wurtzite cadmium(II) telluride (+3% biaxial strain parallel to (11-20), zero out-of-plane strain) was studied in r2SCANh+SOC, where its computed VBM–CBM gap equals 1.20 eV. Measurements on CdTe (P63mc) find a band gap of 1.47 eV (film, UV-Vis absorption).

Within DFT (PBEsol), In4NPAs2 (P-4m2) is found to have a computed VBM–CBM gap of 0.00 eV.

AlIn3P3Sb (Pm) was studied in HSE06 hybrid DFT, where its computed VBM–CBM gap equals 0.87 eV.

ZrHf2S4Se2 (P3m1) was studied in HISS, where its computed VBM–CBM gap equals 1.61 eV.

Ag2In (Cmcm) (+1.5% biaxial strain in the (001) plane) was studied in HSE06 hybrid DFT, where its computed VBM–CBM gap equals 0.00 eV.

Within PBEsol+DMFT, Co4Si (I4/m) (-1.5% uniaxial strain along [001]) is found to have a computed VBM–CBM gap of 0.00 eV.

Within GLLB-SC, Ba3SrTa2O9 (P-3m1) (-1.2% biaxial strain in the (10-10) plane) is found to have a computed VBM–CBM gap of 6.21 eV.

Within HSE06 hybrid DFT, CaCuB (P-6m2) is found to have a computed VBM–CBM gap of 0.00 eV.

Within HSE06 hybrid DFT, ordered InP0.6Sb0.4 (I-4m2) is found to have a computed VBM–CBM gap of 0.52 eV.

Within r2SCAN meta-GGA, SnAgCsCl6 (P312) (+2.25% shear, axes [11-20] and [1-100]) is found to have a computed VBM–CBM gap of 2.29 eV.

Within optB88-vdW, Al3InSc2N6 (Pm) is found to have a computed VBM–CBM gap of 1.50 eV.

ordered As2Se1.5Te1.5 (Cm) ((100) biaxial strain, ε = -3%) was studied in HSE06+D3(BJ), where its computed VBM–CBM gap equals 0.77 eV. Experimentally, unstrained As2Se1.5Te1.5 (alloy, amorphous) has an optical gap of 0.94 eV (optical absorption edge).